DFT (PBE) run on V₂TaNbO₈ (C2/m) finished: a-axis lattice constant = 9.442 angstrom, b-axis lattice constant = 6.041 angstrom, c lattice constant = 4.721 angstrom, crystal density = 6.214 g/cm³, average nearest-neighbour interatomic distance = 2.002 angstrom, β (conventional cell) = 90.98 degrees
rVV10 run on WMoTe₄ (P6̄m2), +1.6% uniaxial strain along [1-100] finished: a-axis lattice constant = 3.638 angstrom, c lattice constant = 14.19 angstrom, crystal density = 8.147 g/cm³, average nearest-neighbour interatomic distance = 2.767 angstrom, smallest first-neighbour distance of tungsten = 2.769 angstrom, maximum first-shell bond length around tungsten = 2.781 angstrom
DFT (PBEsol) run on Co₂InSb (Fm3̄m), at 4 GPa finished: a-axis lattice constant = 6.158 angstrom, crystal density = 10.08 g/cm³, average nearest-neighbour interatomic distance = 2.666 angstrom, avg. NN distance at the Co site (8 neighbors) = 2.666 angstrom
PBE+D3(BJ) run on InGa2AlSe4 (P3m1), +2% biaxial strain in the (0001) plane finished: a-axis lattice constant = 3.896 angstrom, c lattice constant = 32.07 angstrom, crystal density = 4.703 g/cm³, average nearest-neighbour interatomic distance = 2.529 angstrom, smallest first-neighbour distance of indium = 2.623 angstrom, maximum first-shell bond length around indium = 2.659 angstrom
PBE+U run on LiCuV₃O₇ (P2₁/m) finished: a-axis lattice constant = 7.576 angstrom, b-axis lattice constant = 3.806 angstrom, c lattice constant = 9.380 angstrom, β (conventional cell) = 97.70 degrees
DFT (PBE) run on Ga₂AlP₃ (P3m1) finished: a-axis lattice constant = 3.893 angstrom, c lattice constant = 9.533 angstrom, crystal density = 3.442 g/cm³, average nearest-neighbour interatomic distance = 2.382 angstrom, smallest first-neighbour distance of aluminum = 2.381 angstrom, maximum first-shell bond length around aluminum = 2.382 angstrom
DFT (PBEsol) run on SnGeTe₂ (R3̄m) finished: a-axis lattice constant = 4.305 angstrom, c lattice constant = 21.19 angstrom, crystal density = 6.540 g/cm³, average nearest-neighbour interatomic distance = 3.013 angstrom, smallest first-neighbour distance of germanium = 2.975 angstrom, maximum first-shell bond length around germanium = 2.975 angstrom
r2SCAN meta-GGA run on Sr₂RuSnO₆ (P4/mmm), at 5 GPa finished: a-axis lattice constant = 5.632 angstrom, c lattice constant = 3.952 angstrom, crystal density = 6.503 g/cm³, average nearest-neighbour interatomic distance = 2.139 angstrom, smallest first-neighbour distance of ruthenium = 1.970 angstrom, maximum first-shell bond length around ruthenium = 1.976 angstrom
DFT-LDA run on cobalt monoboride (Pnma), +1.6% biaxial strain in the (001) plane finished: a-axis lattice constant = 5.118 angstrom, b-axis lattice constant = 3.080 angstrom, c lattice constant = 3.806 angstrom, crystal density = 7.720 g/cm³, average nearest-neighbour interatomic distance = 1.944 angstrom, smallest first-neighbour distance of boron = 1.845 angstrom [lab value: CoB (Pnma): a = 5.247, b = 3.045, c = 3.954 Å (Guinier powder XRD, on the paper's own axes); unstrained CoB (orthorhombic, Pnma): density 7.32 g/cm³]
DFT (PBE) run on SnPb₂S₃ (I4/mmm), +1.5% uniaxial strain along [001] finished: a-axis lattice constant = 4.209 angstrom, c lattice constant = 18.15 angstrom, crystal density = 6.501 g/cm³, average nearest-neighbour interatomic distance = 2.967 angstrom, smallest first-neighbour distance of sulfur = 2.957 angstrom, maximum first-shell bond length around sulfur = 3.115 angstrom
PBE+U run on Rb₂Ni₃Ge₅O₁₄ (P1̄) finished: a-axis lattice constant = 6.065 angstrom, b-axis lattice constant = 7.142 angstrom, c lattice constant = 7.834 angstrom
DFT (PBE) run on ScNbGe₂ (Pmn2₁), +1.5% biaxial strain in the (100) plane finished: a-axis lattice constant = 3.753 angstrom, b-axis lattice constant = 7.174 angstrom, c lattice constant = 5.371 angstrom, crystal density = 6.501 g/cm³, average nearest-neighbour interatomic distance = 2.653 angstrom, smallest first-neighbour distance of scandium = 2.717 angstrom
PBE+U run on Ag₂ZnCrF₇ (Imma) finished: a-axis lattice constant = 7.436 angstrom, b-axis lattice constant = 10.59 angstrom, c lattice constant = 7.868 angstrom [lab value: a = 7.316, b = 10.362, c = 7.688 Å (powder, on the paper's own axes)]
PBE+U run on NaAgCrO3 (Fddd) finished: a-axis lattice constant = 6.177 angstrom, b-axis lattice constant = 9.592 angstrom, c lattice constant = 18.72 angstrom
DFT (PBEsol) run on Li₂CoTiO₄ (P2/m) finished: a-axis lattice constant = 4.917 angstrom, b-axis lattice constant = 2.872 angstrom, c lattice constant = 5.181 angstrom, crystal density = 4.486 g/cm³, average nearest-neighbour interatomic distance = 1.979 angstrom, β (conventional cell) = 110.9 degrees
DFT (PBEsol) run on Al₂SeS, 2D form finished: a-axis lattice constant = 3.630 angstrom, b-axis lattice constant = 6.276 angstrom, average nearest-neighbour interatomic distance = 2.347 angstrom, distance between the outermost atomic planes = 5.022 angstrom, smallest first-neighbour distance of selenium = 2.434 angstrom, maximum first-shell bond length around selenium = 2.443 angstrom
PBE+D3(BJ) run on TaNb₃S₈ (P2/m), +2% biaxial strain in the (001) plane finished: a-axis lattice constant = 5.869 angstrom, b-axis lattice constant = 3.392 angstrom, c lattice constant = 11.95 angstrom, crystal density = 5.070 g/cm³, average nearest-neighbour interatomic distance = 2.475 angstrom, smallest first-neighbour distance of sulfur = 2.469 angstrom
PBE+U run on Sr2NiBi2O6 (Cmce) finished: a-axis lattice constant = 5.238 angstrom, b-axis lattice constant = 24.83 angstrom, c lattice constant = 5.717 angstrom
rev-vdW-DF2 run on MgSn₅O₆ (P4mm), -1.5% biaxial strain in the (001) plane finished: a-axis lattice constant = 3.807 angstrom, c lattice constant = 14.62 angstrom, crystal density = 5.594 g/cm³, average nearest-neighbour interatomic distance = 2.162 angstrom, smallest first-neighbour distance of oxygen = 1.965 angstrom, maximum first-shell bond length around oxygen = 2.256 angstrom
DFT (PBE) run on CsNaCl2 (R-3m) finished: a-axis lattice constant = 4.443 angstrom, c lattice constant = 22.73 angstrom, crystal density = 2.907 g/cm³, average nearest-neighbour interatomic distance = 3.090 angstrom, smallest first-neighbour distance of chlorine = 2.976 angstrom, maximum first-shell bond length around chlorine = 2.976 angstrom
DFT-LDA run on TiZrN2 (P-6m2) finished: a-axis lattice constant = 3.027 angstrom, c lattice constant = 5.226 angstrom, crystal density = 6.690 g/cm³, average nearest-neighbour interatomic distance = 2.162 angstrom, smallest first-neighbour distance of titanium = 2.140 angstrom, maximum first-shell bond length around titanium = 2.140 angstrom
DFT (PBE) run on diamond cubic tin finished: a-axis lattice constant = 6.653 angstrom, crystal density = 5.355 g/cm³, average nearest-neighbour interatomic distance = 2.881 angstrom [lab value: a = 6.47 Å (α, gray, diamond cubic, 291 K), density 5.765 g/cm³ (diamond, 293 K)]
r2SCAN meta-GGA run on TaNbO₅ (C2/m), -3.6% uniaxial strain along [010] finished: a-axis lattice constant = 7.761 angstrom, b-axis lattice constant = 7.443 angstrom, c lattice constant = 7.085 angstrom, crystal density = 6.240 g/cm³, average nearest-neighbour interatomic distance = 1.896 angstrom, smallest first-neighbour distance of tantalum = 1.902 angstrom
DFT (PBE) run on Ru₄Co (R3̄m), -2.4% biaxial strain in the (0001) plane finished: a-axis lattice constant = 2.610 angstrom, c lattice constant = 32.72 angstrom, crystal density = 11.96 g/cm³, average nearest-neighbour interatomic distance = 2.601 angstrom, smallest first-neighbour distance of ruthenium = 2.595 angstrom, maximum first-shell bond length around ruthenium = 2.689 angstrom